DFT results

[r2SCAN] ErRe2 (space group P63/mmc): bulk modulus = 222 GPa
[r2SCAN] Fe3O3(AsO4) (space group R3m): bulk modulus = 143 GPa
[r2SCAN] triclinic Ca₈In₂O₁₁ (space group P-1): bulk modulus = 112 GPa
[r2SCAN] triclinic Ag₃(SO₄)₄ (space group P-1): bulk modulus = 16 GPa
[PBEsol] rhombohedral TiVMoN₃ (space group R3): bulk modulus = 349 GPa
[r2SCAN] Cd3Al2Ge3O12 (space group Ia-3d): bulk modulus = 161 GPa
[r2SCAN] monoclinic HfTiO₄ (space group P2₁/c): bulk modulus = 218 GPa; vs experiment: HfTiO4 (columbite-type (alpha-PbO2), disordered cations, Pbcn): bulk modulus = 147 GPa (ceramic, 300 K, high-pressure x-ray diffraction)
[r2SCAN] cubic NiCd₄ (space group Im-3m): bulk modulus = 66 GPa
[r2SCAN+rVV10] monoclinic Bi₃SbS₆ (space group P2₁/m): bulk modulus = 40 GPa
[r2SCAN] Ta2WAu (space group P4/nmm): bulk modulus = 229 GPa
[r2SCAN+rVV10] monoclinic IrBiSb (space group P2₁/c): bulk modulus = 120 GPa
[r2SCAN] tetragonal CuInSiS₄ (space group I-4): bulk modulus = 47 GPa
[r2SCAN] orthorhombic Ti₂FeNi₁₃Zn₈Ga₂Al₄ (space group Amm2): bulk modulus = 160 GPa
[r2SCAN+rVV10] trigonal KBa₂PCl₂ (space group P-3m1): bulk modulus = 27 GPa
[r2SCAN+rVV10] tetragonal Ba₇Bi₃ (space group I4/mmm): bulk modulus = 21 GPa
[r2SCAN+rVV10] YBi2I3 (space group P31m): bulk modulus = 8 GPa